Simulation summary

NaLaTi2O6 [Pmm2] / r²SCAN / calculated smallest direct gap 2.676 eV
BiNaF2Br2 [P4mm], +2% biaxial strain in the (001) plane, other dimensions held / PBE / calculated smallest direct gap 1.643 eV
InGaO3 [R3c] / HSEsol / calculated smallest direct gap 3.362 eV [observed: InGaO3 (β-Ga2O3 type, C2/m): band gap 3.3 eV (approximate)]
PbSrO2 [P4/mmm] / r2SCAN0 / calculated smallest direct gap 1.610 eV
AlGaInAs3 [Imm2] / GW (G₀W₀@PBE) / calculated smallest direct gap 0.972 eV
GeBiSbSe4, 2D slab / HSE06@PBE / calculated smallest direct gap 0.849 eV
zinc-blende CdS [F-43m], at 1 GPa / GW (G₀W₀@PBE) / calculated smallest direct gap 1.972 eV [observed: CdS (zincblende, F-43m) at ambient pressure: band gap 2.4 eV (300 K, direct)]
SbSI [P21/m], -1.5% uniaxial strain along [100] / GW (G₀W₀@PBE) (remark: doubtful: the cells may differ in a second way, such as a distortion that only some of them made, so their differences needn't come from the stated change) / calculated smallest direct gap 2.127 eV [observed: unstrained SbSI (phase not stated): smallest direct gap 2.03 eV (thermoabsorption)]
ordered Ge0.2Si0.8C [R3m] / PBE / calculated smallest direct gap 3.377 eV
AgBiO2 [P4mm], on the lattice of AuBiO2 / r²SCAN / calculated smallest direct gap 1.051 eV
Ge4P2BrCl, 2D slab / LDA / calculated smallest direct gap 1.207 eV
β-GeTe / optB88-vdW / calculated smallest direct gap 0.512 eV
Ag2LiScCl6 [Fm-3m], at 4.5 GPa / AM05 / calculated smallest direct gap 1.653 eV
Li2GeO3 [Cmc21] / HSE06@PBE / calculated smallest direct gap 5.597 eV [observed: optical gap 6.0 eV]
Sb2Te3, 2D slab / PBE+D3(BJ) / calculated smallest direct gap 0.967 eV
MgHgZn2S4 [P3m1], -2.4% biaxial strain in the (0001) plane / GLLB-SC / calculated smallest direct gap 1.927 eV
KLaHf2O6 [P4/mmm] / r²SCAN / calculated smallest direct gap 4.279 eV
ordered Sc0.5Ga0.5N [R-3m] / BLYP / calculated smallest direct gap 2.902 eV
rock-salt NaCl [Fm-3m], -1% uniaxial strain along [001] / revPBE / calculated smallest direct gap 5.103 eV [observed: unstrained NaCl (Fm-3m): band gap 8.97 eV]
SnHf2SiO8 [I-4m2], -4.5% biaxial strain in the (110) plane, other dimensions held / HSE06@PBE / calculated smallest direct gap 6.149 eV
Sc2BiAlO6 [P-6m2] / WC / calculated smallest direct gap 2.111 eV
ordered CdTe0.75Se0.25 [P-43m], -1% biaxial strain in the (111) plane / HSE06 / calculated smallest direct gap 1.047 eV
YSc2In3N6 [Cm] / B3LYP / calculated smallest direct gap 3.002 eV
Sr2TiN2F2 [I4/mmm], at 10 GPa / HSE06 / calculated smallest direct gap 1.254 eV